DFT results

We ran HSE06 on a (11-20)-oriented surface of Sn$_2$GeSi (#160) (8.7 Å thick hydrogen-passivated film) and found that its calculated direct band gap is 1.722 eV.
When a sheet of WSSe (R3m) (1 layer) is calculated with PBE+D3(BJ), the directional harmonic mean hole mass ⟨1/m$_h$*⟩⁻¹ is 0.467 mₑ.
When a (010)-oriented surface of GeSiO$_4$ (#14) (10.9 Å thick film) is calculated with PBE, the VBM depth below vacuum is 8.3 eV.
When Cu$_3$AgO$_2$ (#166) is calculated with MACE-MPA-0 (machine-learned potential), the bulk modulus is 72 GPa.
When the (010) surface of MgCd2C3N6 (C2/m) (5.2 Å film) is calculated with LDA, the VBM depth below vacuum is 5.3 eV.
We ran PBEsol on TiCuAl$_4$ (#119) and found that its DOS near E$_F$ (about ±0.4 eV) is 0.452 states/eV per atom.
We ran PBEsol on a neutral oxygen vacancy (VO) (4-fold site) in a sheet of HAlO$_2$ (32-atom simulation cell) (remark: doubtful) and found that its VBM depth below vacuum is 3.2 eV.
We ran LDA on a neutral sulfur-on-gallium antisite (SGa) in InGaS$_2$ (#164) (32-atom supercell at +0.75% (0001) epitaxial strain) and found that its calculated widest gap in the density of states around E$_F$ is 0.702 eV and its calculated energy separation between the highest filled and lowest empty states is 0.000 eV.
When a (110)-oriented surface of MoReS$_2$Te$_2$ (#44) (15.1 Å thick film) is calculated with PBE, the DOS near E$_F$ (about ±0.2 eV) is 0.302 states/eV per atom.
We ran r²SCAN on Ta substituting for Nb in NbMo2 (P-3m1) (11.1% Ta) and found that its cell length a is 4.508 angstrom, its lattice constant c is 2.789 angstrom, its average nearest-neighbor distance at the 8-coordinate dopant site is 2.777 angstrom and its ΔV$_{atom}$/V$_{atom}$ is 0.180 %.
When a neutral vanadium-on-niobium antisite in VTaNbC$_3$ (#156) (24-atom simulation cell) is calculated with WC, the DOS near E$_F$ (about ±0.4 eV) is 0.427 states/eV per atom.
When a (110)-oriented surface of zinc-blende SiGe (#216) (9.9 Å thick hydrogen-passivated film) is calculated with r²SCAN, the distance between the slab's top and bottom atomic planes, not counting H is 7.783 angstrom and the smallest separation between two non-hydrogen atoms is 2.383 angstrom.
When bulk CdIn2Se4 (β) is measured, the smallest direct gap is 1.49 eV (300 K, unpolarized, absorption). When the (101) surface of CdIn2Se4 (I-42m) (5.2 Å film) is calculated with HSE06@PBE, the calculated direct band gap is 2.411 eV.
When In3Al2P5 (alloy, P63mc) is measured, the band gap is 2.23 eV (nanostructure, 300 K, photoluminescence). We ran PBE on a neutral Al vacancy (site 1 of 2) in In3Al2P5 (Cm) (30-atom cell) (remark: doubtful: the moment doesn't fit the electron count, so bands are partly filled on this k-mesh) and found that its calculated widest gap in the density of states around E$_F$ is 0.884 eV and its calculated energy separation between the highest filled and lowest empty states is 0.000 eV.
We ran revPBE+D3(BJ) on trigonal Se (P3221) and found that its m$_e$* is 0.07 mₑ.
When a neutral Te vacancy in InTe (Fm-3m) (32-atom cell) is calculated with PBEsol, the DOS near E$_F$ (about ±0.4 eV) is 0.396 states/eV per atom.
We ran PW91 on VSnS$_4$ (#12) and found that its DOS near E$_F$ (about ±0.2 eV) is 0.453 states/eV per atom.
When a neutral magnesium-on-cadmium antisite (MgCd) in MgCdSn$_2$O$_6$ (#146) (40-atom simulation cell) is calculated with PBE, the avg. 1NN radial relaxation around the defect (+ outward, − inward) is -0.116 angstrom and the largest displacement magnitude among host-lattice atoms is 0.158 angstrom.
When Sc$_2$In$_2$Al$_3$GaO$_{12}$ (#146) is calculated with SevenNet-0 (machine-learned potential), the Hill shear modulus is 78.42 GPa, the aggregate Young's modulus Y (VRH) is 203.4 GPa, the C$_{11}$ is 320.5 GPa, the C$_{12}$ is 148.9 GPa, the C$_{13}$ is 93.75 GPa and the C$_{33}$ is 229.0 GPa.
We ran PBE on Mg$_3$Hg$_3$SeS$_5$ (#8) and found that its m$_e$* is 0.10 mₑ.
We ran revTPSS on the (10-10) surface of HfSiO4 (P63mc) (5.1 Å film) and found that its CBM depth below vacuum is 2.8 eV.
We ran MACE-MPA-0+D3(BJ) (machine-learned potential) on IrCoSi$_2$ (#4) (remark: without LO-TO splitting) and found that its ω$_{max}$(Γ) is 439 cm-1.
When LiNbO3-type manganese metastannate is calculated with PET-OMat-S (machine-learned potential) (remark: not the ground state), the C$_{44}$ is 72.02 GPa, the maximum zone-centre phonon frequency ω$_{max}$ of the modelled cell is 628.0 cm-1, the Poisson's ratio ν$_H$ in the Hill approximation is 0.300, the longitudinal sound velocity v$_l$ (polycrystalline) is 6.400 km s⁻¹, the v$_t$ (polycrystal) is 3.422 km s⁻¹ and the Debye characteristic temperature from elastic data is 492.9 K.
Experiment gives HfC (Fm-3m) a work function of 4.63 eV. When the (001) surface of rock-salt HfC (Fm-3m) (11.6 Å film) is calculated with r²SCAN, the electron work function is 4.2 eV.
When zirconium substituting for titanium (ZrTi) in La$_2$TiBiO$_6$ (#146) (site fraction 1/4) is calculated with r²SCAN (remark: doubtful: it includes the strain energy of another functional's geometry), the energy of substitution is -0.9 eV.
When Cd substituting for Ga in Ag2GaAlSe4 (I-4) (1 in 4) is calculated with PBEsol, the energy of substitution is 1.0 eV.
We ran HSEsol on a (010)-oriented surface of NaLiH$_4$N$_2$ (#43) (8.4 Å thick film) and found that its calculated direct band gap is 3.581 eV.
When a (010)-oriented surface of W$_2$MoGe$_2$Si$_4$ (#44) (9.8 Å thick film) is calculated with SevenNet-l3i5 (machine-learned potential), the surface energy σ is 2.1 J m-2.
When a (100)-oriented surface of WMoN$_2$ (#44) (8.6 Å thick film) is calculated with PBE, the surface energy σ is 1.8 J m-2.
In experiments on SbSI (Pnma), the optical gap is 1.95 eV (paraelectric, 300 K, optical absorption edge). When paraelectric antimony sulfide iodide is calculated with HSE06@PBE, the calculated widest gap in the density of states around E$_F$ is 2.302 eV and the calculated energy separation between the highest filled and lowest empty states is 2.302 eV.
When ZrSnS2Se2 (P2/m) is calculated with LDA (remark: doubtful), the DOS near E$_F$ (about ±0.2 eV) is 0.182 states/eV per atom.
We ran PBEsol on lead substituting for aluminum (PbAl) in lithium aluminum disulfide (LiAlS$_2$) (#160) (site fraction 1/7) and found that its net spin magnetisation per cell is 1 Bohr magnetons and its maximum local spin moment is 0.242 Bohr magnetons.